r²SCAN+rVV10 run on GaInS3 [Cmc2_1, No. 36] finished: calculated energy gap = 2.23 eV [expt.: GaInS3 (P61): band gap 2.73 eV (imaging spectroscopic ellipsometry)]
DFT (r2SCAN) run on ordered W0.5Mo0.5N2 [P2_1, No. 4] finished: net magnetic moment μ = 0.00 Bohr magnetons per atom
DFT (r2SCAN) run on Al3C3Sc [Pbca, No. 61] finished: ΔH_f = -0.49 eV/atom
DFT (PBEsol) run on CdPo [Pnnm, No. 58] finished: density ρ = 7.46 g/cc, E_hull (compound itself excluded from the hull) = 28 meV per atom, density of states at the Fermi level = 0.01 per eV per atom [expt.: CdPo (sphalerite, F-43m): density 7.2 g/cm³]
r²SCAN+rVV10 run on AgAsIn2Te2 [I-4m2, No. 119] finished: shear elastic modulus = 17 GPa, E = 45 GPa
r²SCAN+rVV10 run on Mo2O7Zr [P2_1, No. 4] finished: density ρ = 5.57 g/cc, E_hull (compound itself excluded from the hull) = 44 meV per atom, atomisation energy per atom = 6.38 eV/atom, density of states at the Fermi level = 0.08 per eV per atom
hybrid DFT (HSE06) run on Mg2O6OsTl [R3, No. 146] finished: net magnetic moment μ = 0.00 Bohr magnetons per atom
r²SCAN+U+rVV10 run on Mn2WO7 [C2/c] finished: net magnetic moment μ = 0.00 Bohr magnetons per atom
r²SCAN+rVV10 run on CrSn3P4 [C2/m] finished: mean atomic volume = 22.1 Å³/atom
DFT (r2SCAN) run on double perovskite Ca2O6SbSc finished: mean atomic volume = 12.2 Å³/atom
DD-r²SCANH with spin-orbit coupling run on FLuO3Th [R-3m, No. 166] finished: offset of the lowest direct gap above the band gap computed with DD-r²SCANH = 0.09 eV
DFT (r2SCAN) run on N2TaZn [Immm, No. 71] finished: ΔH_f = -0.69 eV/atom